Computed values

Ba₂ZrNbO₆ [No. 123] ((100)-plane biaxial strain: -0.8%) was studied in PET-OMAD-S (machine-learned potential), where its volume per atom equals 13.9 Å³ per atom.

Within WC, GeCO₄ [No. 3] (remark: doubtful) is found to have an orientationally averaged effective hole mass (harmonic average) of 3.528 m_0.

Within PBE, CsCl-type indium monotelluride is found to have an avg. Fermi velocity v_F of 7.980 10⁵ m/s.

hafnium disulfide [No. 205] was studied in GW (G0W0 from PBE), where its computed minimum direct energy gap equals 1.337 eV.

AlB2-type magnesium diboride [No. 191] (+4.5% strain along the [11̄00] axis, no transverse cell relaxation) was studied in PET-OMAD-S (machine-learned potential) (remark: without LO-TO splitting), where its top zone-centre optical mode equals 742 1/cm.

In experiments on ThCu2Ge2 (I4/mmm), a = 4.152, c = 10.14 Å (X-ray powder diffraction). ThCu₂Ge₂ [No. 139] was studied in r2SCAN, where its theoretical density equals 9.550 g/cc, its mean nearest-neighbor separation equals 2.595 Å, its a-axis lattice constant equals 4.185 Å, its c equals 10.02 Å and its average distance from the Cu site to its 4 nearest neighbors equals 2.441 Å.

Within optB88-vdW, ordered InGa₀.₅Al₀.₅O₃ [No. 146] (remark: doubtful: it includes the strain energy of another functional's geometry) is found to have an enthalpy of formation of -2.14 eV atom⁻¹.

As measured, MoGe2 (Pnma) has a volume of 15.65 Å³/atom (diffraction). MoGe2 [Pnma] was studied in SevenNet-l3i5 (machine-learned potential), where its volume per atom equals 16.1 Å³ per atom.

Within PBEsol, Hf3W2N5 [R-3m] is found to have a volume per atom of 10.7 Å³ per atom.

Within PW91, Pt₃PdGe₂Si₂ [No. 6] (at p = 8 GPa) is found to have a computed E_gap of 0.00 eV.

ordered Ba₀.₅Sr₀.₅TaO₃ [No. 123] was studied in MACE-MPA-0 (machine-learned potential), where its elastic tensor component C44 equals 51.79 GPa, its Poisson's ratio (Hill) equals 0.317, its v_L (polycrystal) equals 5.680 km/s, its S-wave velocity of the polycrystalline material equals 2.941 km/s and its Θ_D (elastic) equals 409.1 K.

HgCuAs [P4/nmm] (at 6 GPa) was studied in PBE, where its DOS near E_F (about ±0.2 eV) equals 0.323 states/eV per atom.

In experiments on HfN (Fm-3m), the shear modulus is 174 GPa (rock salt), the Young's modulus is 498 GPa (rock salt, orientation average from single-crystal elastic constants), the C11 is 679 GPa (295 K, neutron scattering) and the C12 is 119 GPa (295 K, neutron scattering). rock-salt HfN [Fm-3m] was studied in PBE, where its DOS near E_F (about ±0.2 eV) equals 0.300 states/eV per atom, its avg. Fermi velocity v_F equals 11.07 10⁵ m/s, its G_H equals 152.4 GPa, its Hill-averaged Young's modulus equals 385.5 GPa, its elastic tensor component C11 equals 602.2 GPa and its elastic tensor component C12 equals 108.6 GPa.

Within PBEsol, ordered CoNi₃Si₁.₅Ge₀.₅ [No. 156] is found to have an a-axis lattice constant of 3.886 Å, a c of 9.857 Å, a theoretical density of 8.076 g/cc, a mean nearest-neighbor separation of 2.310 Å, a minimum first-shell distance around Si of 2.245 Å and a maximum first-shell bond length around silicon of 2.585 Å.

Within PBE, Ta₃MoVC₅ [No. 160] is found to have a volume per atom of 10.6 Å³ per atom.

PtAgCuAl [No. 47] was studied in SevenNet-l3i5 (machine-learned potential), where its G_H equals 39.99 GPa, its Hill-averaged Young's modulus equals 110.4 GPa, its Poisson's ratio (Hill) equals 0.380, its v_L (polycrystal) equals 4.319 km/s, its S-wave velocity of the polycrystalline material equals 1.901 km/s and its Θ_D (elastic) equals 260.5 K.